{"compound": "tetragonal Cd2SeTe", "space_group": "P4/mmm", "system": "at 1.5 GPa", "method": "PBEsol", "elastic stiffness constant C13 [GPa]": 41.35, "elastic stiffness constant C33 [GPa]": 124.5, "elastic stiffness constant C44 [GPa]": 21.44, "ν_VRH": 0.321, "longitudinal wave velocity of the polycrystalline aggregate [km s⁻¹]": 3.825, "S-wave velocity of the polycrystalline material [km s⁻¹]": 1.964}
{"compound": "tetragonal TaMoC2", "space_group": "P4/mmm", "method": "r2SCAN", "elastic stiffness constant C13 [GPa]": 145.7, "elastic stiffness constant C33 [GPa]": 683.2, "elastic stiffness constant C44 [GPa]": 171.8, "ν_VRH": 0.246, "longitudinal wave velocity of the polycrystalline aggregate [km s⁻¹]": 7.300, "S-wave velocity of the polycrystalline material [km s⁻¹]": 4.235}
{"compound": "Cs5RbI6", "space_group": "P-3m1", "method": "PBEsol", "elastic stiffness constant C13 [GPa]": 8.72, "elastic stiffness constant C33 [GPa]": 13.23, "elastic stiffness constant C44 [GPa]": 8.27}
{"compound": "scheelite-type NaReO4", "method": "r2SCAN", "elastic stiffness constant C13 [GPa]": 23.98, "elastic stiffness constant C33 [GPa]": 56.59, "elastic stiffness constant C44 [GPa]": 15.64, "ν_VRH": 0.288, "longitudinal wave velocity of the polycrystalline aggregate [km s⁻¹]": 3.130, "S-wave velocity of the polycrystalline material [km s⁻¹]": 1.709}
{"compound": "rhombohedral In3Al2P5", "space_group": "R3m", "method": "PBE", "elastic stiffness constant C13 [GPa]": 36.01, "elastic stiffness constant C33 [GPa]": 133.7, "elastic stiffness constant C44 [GPa]": 31.84, "ν_VRH": 0.272, "calculated Vickers hardness (empirical relation) [GPa]": 5.481, "longitudinal wave velocity of the polycrystalline aggregate [km s⁻¹]": 5.516}
{"compound": "rhombohedral KCu3O2", "space_group": "R-3m", "method": "PBEsol", "elastic stiffness constant C13 [GPa]": 41.76, "elastic stiffness constant C33 [GPa]": 57.42, "elastic stiffness constant C44 [GPa]": 4.65, "ν_VRH": 0.447, "longitudinal wave velocity of the polycrystalline aggregate [km s⁻¹]": 3.934, "S-wave velocity of the polycrystalline material [km s⁻¹]": 1.218}
{"compound": "hexagonal WMoSe2Te2", "space_group": "P-6m2", "method": "PBE+D3(BJ)", "elastic stiffness constant C13 [GPa]": 15.04, "elastic stiffness constant C33 [GPa]": 70.90, "elastic stiffness constant C44 [GPa]": 27.44}
{"compound": "tetragonal Y2GaN3", "space_group": "I4/mmm", "method": "r2SCAN", "elastic stiffness constant C13 [GPa]": 109.7, "elastic stiffness constant C33 [GPa]": 301.4, "elastic stiffness constant C44 [GPa]": 117.0, "ν_VRH": 0.224, "longitudinal wave velocity of the polycrystalline aggregate [km s⁻¹]": 7.158, "S-wave velocity of the polycrystalline material [km s⁻¹]": 4.271}
{"compound": "rhombohedral InAlO3", "space_group": "R3c", "method": "PBEsol", "elastic stiffness constant C13 [GPa]": 92.29, "elastic stiffness constant C33 [GPa]": 252.3, "elastic stiffness constant C44 [GPa]": 92.94, "ν_VRH": 0.264, "longitudinal wave velocity of the polycrystalline aggregate [km s⁻¹]": 7.155, "S-wave velocity of the polycrystalline material [km s⁻¹]": 4.050}
{"compound": "rhombohedral CoZnTe2", "space_group": "R-3m", "method": "PBE", "elastic stiffness constant C13 [GPa]": 41.16, "elastic stiffness constant C33 [GPa]": 65.55, "elastic stiffness constant C44 [GPa]": 19.80, "ν_VRH": 0.340, "longitudinal wave velocity of the polycrystalline aggregate [km s⁻¹]": 3.424, "S-wave velocity of the polycrystalline material [km s⁻¹]": 1.687}
{"compound": "tetragonal CdNaO2", "space_group": "P4/mmm", "method": "PBE", "elastic stiffness constant C13 [GPa]": 43.06, "elastic stiffness constant C33 [GPa]": 182.7, "elastic stiffness constant C44 [GPa]": 34.92}
{"compound": "tetragonal MgScS2I", "space_group": "I-4m2", "method": "PBEsol", "elastic stiffness constant C13 [GPa]": 47.70, "elastic stiffness constant C33 [GPa]": 88.96, "elastic stiffness constant C44 [GPa]": 14.30}
{"compound": "α-Ti", "space_group": "P63/mmc", "method": "PBEsol", "elastic stiffness constant C13 [GPa]": 82.09, "elastic stiffness constant C33 [GPa]": 199.6, "elastic stiffness constant C44 [GPa]": 41.80, "ν_VRH": 0.332, "longitudinal wave velocity of the polycrystalline aggregate [km s⁻¹]": 6.123, "S-wave velocity of the polycrystalline material [km s⁻¹]": 3.072, "measured": "C13 69 GPa (hcp alpha, single crystal, ultrasonic), C33 181 GPa (α (hcp), single crystal, 298 K), C44 46.7 GPa (hcp), Poisson's ratio 0.32 (α hcp), longitudinal speed of sound 6070 m/s (298 K), transverse speed of sound 3125 m/s (298 K)"}
{"compound": "Ag2PbAsI", "space_group": "P3m1", "method": "PBE", "elastic stiffness constant C13 [GPa]": 21.40, "elastic stiffness constant C33 [GPa]": 42.70, "elastic stiffness constant C44 [GPa]": 9.19, "ν_VRH": 0.338, "longitudinal wave velocity of the polycrystalline aggregate [km s⁻¹]": 2.546, "S-wave velocity of the polycrystalline material [km s⁻¹]": 1.258}
{"compound": "hexagonal PdCd", "space_group": "P-6m2", "system": "on the lattice of AgCd", "method": "PBE", "elastic stiffness constant C13 [GPa]": 45.11, "elastic stiffness constant C33 [GPa]": 107.7, "elastic stiffness constant C44 [GPa]": 21.07, "ν_VRH": 0.341, "longitudinal wave velocity of the polycrystalline aggregate [km s⁻¹]": 3.050, "S-wave velocity of the polycrystalline material [km s⁻¹]": 1.500}
{"compound": "trigonal LiInS2", "space_group": "P3m1", "method": "PBEsol", "elastic stiffness constant C13 [GPa]": 19.99, "elastic stiffness constant C33 [GPa]": 49.59, "elastic stiffness constant C44 [GPa]": 10.13, "ν_VRH": 0.327, "longitudinal wave velocity of the polycrystalline aggregate [km s⁻¹]": 4.024, "S-wave velocity of the polycrystalline material [km s⁻¹]": 2.039}
{"compound": "tetragonal RbGaF4", "space_group": "I-4m2", "method": "PBE", "elastic stiffness constant C13 [GPa]": 8.10, "elastic stiffness constant C33 [GPa]": 20.62, "elastic stiffness constant C44 [GPa]": 4.63, "ν_VRH": 0.318, "longitudinal wave velocity of the polycrystalline aggregate [km s⁻¹]": 2.654, "S-wave velocity of the polycrystalline material [km s⁻¹]": 1.372}
{"compound": "trigonal YSc2N3", "space_group": "P-3m1", "method": "r2SCAN", "elastic stiffness constant C13 [GPa]": 89.94, "elastic stiffness constant C33 [GPa]": 410.9, "elastic stiffness constant C44 [GPa]": 145.5, "ν_VRH": 0.198, "longitudinal wave velocity of the polycrystalline aggregate [km s⁻¹]": 8.928, "S-wave velocity of the polycrystalline material [km s⁻¹]": 5.480}
{"compound": "hexagonal Y2GaAlO6", "space_group": "P-6m2", "method": "PBEsol", "elastic stiffness constant C13 [GPa]": 147.7, "elastic stiffness constant C33 [GPa]": 264.8, "elastic stiffness constant C44 [GPa]": 115.8, "ν_VRH": 0.306, "longitudinal wave velocity of the polycrystalline aggregate [km s⁻¹]": 7.457, "S-wave velocity of the polycrystalline material [km s⁻¹]": 3.946}
{"compound": "trigonal SrCa2F6", "space_group": "P-3m1", "method": "r2SCAN", "elastic stiffness constant C13 [GPa]": 60.77, "elastic stiffness constant C33 [GPa]": 131.3, "elastic stiffness constant C44 [GPa]": 46.72, "ν_VRH": 0.296, "longitudinal wave velocity of the polycrystalline aggregate [km s⁻¹]": 6.120, "S-wave velocity of the polycrystalline material [km s⁻¹]": 3.293}
{"compound": "trigonal Al3SbAs2", "space_group": "P3m1", "method": "PBE", "elastic stiffness constant C13 [GPa]": 29.94, "elastic stiffness constant C33 [GPa]": 122.0, "elastic stiffness constant C44 [GPa]": 30.93}
{"compound": "ZrMoSi2", "space_group": "R-3m", "method": "PBE", "elastic stiffness constant C13 [GPa]": 125.6, "elastic stiffness constant C33 [GPa]": 162.7, "elastic stiffness constant C44 [GPa]": 94.99, "direction-averaged ωp [eV]": 3.708, "ħω_p,ab [eV]": 4.203, "ωp ∥ c [eV]": 2.431}
{"compound": "hexagonal WTiSi2", "space_group": "P-6m2", "method": "PBE", "elastic stiffness constant C13 [GPa]": 147.8, "elastic stiffness constant C33 [GPa]": 322.7, "elastic stiffness constant C44 [GPa]": 135.4, "ν_VRH": 0.293, "longitudinal wave velocity of the polycrystalline aggregate [km s⁻¹]": 5.909, "S-wave velocity of the polycrystalline material [km s⁻¹]": 3.200}
{"compound": "tetragonal LiSb", "space_group": "P4/mmm", "method": "PBEsol", "elastic stiffness constant C13 [GPa]": 19.88, "elastic stiffness constant C33 [GPa]": 64.64, "elastic stiffness constant C44 [GPa]": 5.67, "ν_VRH": 0.353, "longitudinal wave velocity of the polycrystalline aggregate [km s⁻¹]": 3.549, "S-wave velocity of the polycrystalline material [km s⁻¹]": 1.692}
{"compound": "trigonal PbSi5C6", "space_group": "P3m1", "method": "GFN1-xTB (tight binding)", "elastic stiffness constant C13 [GPa]": 76.54, "elastic stiffness constant C33 [GPa]": 405.4, "elastic stiffness constant C44 [GPa]": 95.44, "ν_VRH": 0.237, "longitudinal wave velocity of the polycrystalline aggregate [km s⁻¹]": 8.435, "S-wave velocity of the polycrystalline material [km s⁻¹]": 4.951}
{"compound": "tetragonal Na2Mg2CS", "space_group": "P4mm", "method": "PBEsol", "elastic stiffness constant C13 [GPa]": 25.59, "elastic stiffness constant C33 [GPa]": 77.97, "elastic stiffness constant C44 [GPa]": 12.82, "ν_VRH": 0.270, "longitudinal wave velocity of the polycrystalline aggregate [km s⁻¹]": 5.974, "S-wave velocity of the polycrystalline material [km s⁻¹]": 3.354}
{"compound": "Cd2STe", "space_group": "R-3m", "method": "PBEsol", "elastic stiffness constant C13 [GPa]": 52.36, "elastic stiffness constant C33 [GPa]": 99.71, "elastic stiffness constant C44 [GPa]": 32.25, "ν_VRH": 0.329, "longitudinal wave velocity of the polycrystalline aggregate [km s⁻¹]": 3.864, "S-wave velocity of the polycrystalline material [km s⁻¹]": 1.952}
{"compound": "trigonal CdZnTe2", "space_group": "P3m1", "method": "PBEsol", "elastic stiffness constant C13 [GPa]": 28.31, "elastic stiffness constant C33 [GPa]": 86.81, "elastic stiffness constant C44 [GPa]": 14.63, "ν_VRH": 0.327, "longitudinal wave velocity of the polycrystalline aggregate [km s⁻¹]": 3.423, "S-wave velocity of the polycrystalline material [km s⁻¹]": 1.737}
{"compound": "rhombohedral LiGaS2", "space_group": "R-3m", "method": "PBE", "elastic stiffness constant C13 [GPa]": 19.51, "elastic stiffness constant C33 [GPa]": 93.08, "elastic stiffness constant C44 [GPa]": 28.62, "ν_VRH": 0.226, "longitudinal wave velocity of the polycrystalline aggregate [km s⁻¹]": 5.585, "S-wave velocity of the polycrystalline material [km s⁻¹]": 3.324}
{"compound": "trigonal TaWC", "space_group": "P3m1", "system": "on the lattice of HfWC", "method": "PBEsol", "elastic stiffness constant C13 [GPa]": 119.4, "elastic stiffness constant C33 [GPa]": 356.4, "elastic stiffness constant C44 [GPa]": 110.2, "ν_VRH": 0.235, "longitudinal wave velocity of the polycrystalline aggregate [km s⁻¹]": 5.111, "S-wave velocity of the polycrystalline material [km s⁻¹]": 3.007}
{"compound": "tetragonal TiCoPtAl", "space_group": "P4mm", "method": "PBEsol", "elastic stiffness constant C13 [GPa]": 161.3, "elastic stiffness constant C33 [GPa]": 292.0, "elastic stiffness constant C44 [GPa]": 63.80, "ν_VRH": 0.418}
{"compound": "hexagonal MgB2", "space_group": "P6/mmm", "system": "on the lattice of HoB2", "method": "PBE", "elastic stiffness constant C13 [GPa]": -21.79, "elastic stiffness constant C33 [GPa]": 151.9, "elastic stiffness constant C44 [GPa]": 27.38, "ν_VRH": 0.114, "longitudinal wave velocity of the polycrystalline aggregate [km s⁻¹]": 8.349, "S-wave velocity of the polycrystalline material [km s⁻¹]": 5.511}